Calculated properties

Calculations on TaWC2 [P3m1, #156] (under uniaxial strain of -2.4% in the [1-100] direction) with DFT-PBE yield a density of states within about 0.2 eV of the Fermi energy of 0.634 states/eV per atom, an average electron speed at the Fermi level of 3.266 10⁵ m/s and a σ (uniaxial, tension positive) of -2.022 GPa.

With PET-MAD-S 1.6 (machine-learned potential), we obtain for Au3Sn [P-6m2] (at 5 GPa) a mean atomic volume of 18.8 Å^3/atom.

Calculations on HfRhGe [P-62m, #189] with DFT (r2SCAN) yield a density of states within about 0.2 eV of the Fermi energy of 0.581 states/eV per atom.

Calculations on MgZnO2 [R3m] (-0.8% biaxial strain in the (0001) plane) with HSE06@PBE yield a computed minimum direct energy gap of 3.364 eV. As measured, MgZnO2 (alloy, P63mc) has a band gap of 4.5 eV (film).

Calculations on Cd4Hg2S5Te [P3m1, #156] with DFT-PBE yield an E_form of -0.46 eV atom⁻¹.

With HSE06@PBE, we obtain for a sheet of Al2TeSe a computed minimum direct energy gap of 2.663 eV.

Calculations on iridium (Ir) with vdW-DF-C09 yield a density of states within about 0.2 eV of the Fermi energy of 0.928 states/eV per atom, an average electron speed at the Fermi level of 7.860 10⁵ m/s, a direction-averaged Drude plasma frequency of 10.74 eV and a bulk resistivity × MFP, directional mean of 3.660 10⁻¹⁶ Ω m². Experimentally, Ir (Fm-3m) has a product of resistivity and mean free path of 3.8 10⁻¹⁶ Ω m² (film, 295 K, by Fuchs' model, Fuchs-Sondheimer fit of resistivity against thickness).

Calculations on PZO (PbZrO3) [Pnma, #62] with DFT-PBE (remark: doubtful) yield a hole effective mass mh* harmonically averaged over directions of 0.795 m_0.

Calculations on Cs2SnPbBr3Cl3 [Pmmm, #47] with HSE06@PBE yield a computed minimum direct energy gap of 1.347 eV.

With PW91, we obtain for HfTiSi2 [Cmmm, #65] a density of states within about 0.2 eV of the Fermi energy of 0.534 states/eV per atom.

With DFT (LDA), we obtain for TaCoAl [Cmmm] a computed band gap of 0.00 eV.

Calculations on HfWMo2N4 [P2/m, #10] (ε_biax = +0.5% in the (100) plane) with DFT-PBE yield a mean atomic volume of 10.6 Å^3/atom.

With SCAN, we obtain for cubic GeTe [Fm-3m] a mean atomic volume of 26.0 Å^3/atom. In experiments on it, the volume is 27.16 Å³/atom (diffraction).

Calculations on RuV2NbO8 [Cm, #8] (under uniaxial strain of +1.5% in the [001] direction) with DFT-PBEsol yield a density of states within about 0.4 eV of the Fermi energy of 0.355 states/eV per atom, a spin polarization P close to the Fermi level of 39.98 %, a largest local spin magnetic moment μ_spin of 0.728 μB, a strain-induced change in total energy of 1.266 meV per atom and a σ (uniaxial, tension positive) of 2.495 GPa.

Calculations on Sc3AlN4 [Cmmm, #65] (ε_biax = +0.8% in the (001) plane) with PET-OMAD-S (machine-learned potential) yield a mean atomic volume of 10.6 Å^3/atom.

With MACE-MPA-0+D3(BJ) (machine-learned potential), we obtain for 2H-tin disulfide (ε_biax = +1% in the (0001) plane) (remark: without LO-TO splitting) a top zone-centre optical mode of 313 1/cm. Experiment gives unstrained SnS2 (P-3m1) a highest zone-centre phonon of 339 cm⁻¹ (single crystal, room-temperature far-infrared reflectivity).

With MS2, we obtain for AgCu3Ru2S6 [C2/m, #12] (remark: doubtful: it includes the strain energy of another functional's geometry) an E_form of -0.03 eV atom⁻¹.

Calculations on high quartz (silica) (sheared by +1.5% between the [1-100] and [11-20] axes) with PBE+D3(BJ) yield a computed band gap of 5.64 eV. Measurements on unstrained SiO2 (quartz, P3121) find a band gap of 9.0 eV (approximate).

Calculations on CrH2 [Fm-3m] with DFT (r2SCAN) (remark: not the ground state; doubtful) yield a G_Hill of 64.68 GPa, an isotropic Young's modulus in the Voigt–Reuss–Hill (VRH) scheme of 155.4 GPa, a stiffness matrix element C11 of 169.6 GPa, a stiffness matrix element C12 of 45.24 GPa, a stiffness matrix element C44 of 66.42 GPa and a Hill-averaged Poisson ratio of 0.201.

With DFT (LDA), we obtain for Sn4C3Ge [P3m1, #156] a density of states within about 0.2 eV of the Fermi energy of 0.228 states/eV per atom.

With GW (G0W0 from PBEsol), we obtain for cesium fluorosilicate (Cs2SiF6) [Fm-3m, #225] a computed band gap of 11.01 eV.

Calculations on Mg5In [R32, #155] with DFT-PBE yield a mean atomic volume of 23.0 Å^3/atom.

Calculations on CrAlB3 [Cm, #8] (ε_biax = -1% in the (001) plane) with DFT-PBE yield a computed band gap of 0.00 eV.

Calculations on palladium (Pd) with WC yield a mean atomic volume of 14.7 Å^3/atom. In experiments on Pd (Fm-3m), the volume is 14.75 Å³/atom (diffraction).

Calculations on a sheet of Hf2TiS6 (+0.5% biaxial strain in its plane) with PET-MAD-S 1.6 (machine-learned potential) yield a strain-induced change in total energy of 0.491 meV per atom and a mean in-plane 2D stress (positive = tensile) of 0.420 N/m.

With DFT-PBE, we obtain for MnWF6 [R-3, #148] (ε_biax = -1.6% in the (0001) plane) a mean atomic volume of 16.1 Å^3/atom.

With DFT-PBEsol, we obtain for KPdIn [F-43m, #216] (at 1.5 gigapascals) a density of states within about 0.2 eV of the Fermi energy of 0.505 states/eV per atom and an average electron speed at the Fermi level of 5.394 10⁵ m/s.

Calculations on Zr2GeSiO8 [Cmm2] with RPBE yield a computed band gap of 2.60 eV.

Calculations on FeSi2 [P4/mmm] with DFT-PBE yield a density of states within about 0.2 eV of the Fermi energy of 0.379 states/eV per atom and an average electron speed at the Fermi level of 2.318 10⁵ m/s.

Calculations on RbCrOF3 [Pbam, #55] with PBE+U yield an E_form of -2.64 eV atom⁻¹.

Calculations on Al3B5N8 [Pmm2, #25] with DFT (LDA) yield an E_form of -1.33 eV atom⁻¹.

With MACE-MPA-0 (machine-learned potential), we obtain for CaBGeC [P4/nmm, #129] an E_form of 0.14 eV atom⁻¹.